Simulation summary

Formula  Symmetry  Case  Theory  V/N [Å³ per atom]  observed
Ir3Zn  P4/mmm  -  r2SCAN  14  -
monoclinic Ba2SeS2  C2/m  -  PET-MAD-S 1.6 (machine-learned potential)  31  -
KBC  P-6m2  -  r2SCAN  11  -
rhombohedral CsNdO2  R-3m  -  r2SCAN  20  CsNdO2 (P63/mmc): volume 20.03 Å³/atom (diffraction)
monoclinic CaLaAgS3  P21/m  -  PBEsol  23  -
LaAgTe  P4/nmm  +1.5% uniaxial strain along [100]  HSE06  30  -
rhombohedral ZnAl4Sb4S  R3m  -  PET-OMat-S (machine-learned potential)  28  -
Mo6B3C  Amm2  -1% biaxial strain in the (001) plane  PBEsol  11  -
rocksalt ZnO  Fm-3m  -1.5% strain applied along the [111] axis  PBEsol+D4  10  unstrained ZnO (P63mc): volume 11.90 Å³/atom (293 K, diffraction)
hexagonal Sc4SnN2S  P-6m2  -  HSEsol  15  -
eta-AuSn4  Ccce  +0.8% biaxial strain in the (001) plane  HSE03+SOC  26  unstrained AuSn4 (Aea2): volume 24.84 Å³/atom (diffraction)
trigonal NiCo2Si2  P3m1  -  r²SCAN+rVV10  12  -
orthorhombic Ca3Cu2  Immm  -  AM05  27  -
SnFe3Ge2  P6/mmm  -  PET-OMat-S (machine-learned potential)  15  -
rhombohedral GeSb2Se2Te2  R-3m  -  optPBE-vdW  29  -
monoclinic SnGeSTe  Pm  -1% biaxial strain parallel to (100)  mBEEF  28  -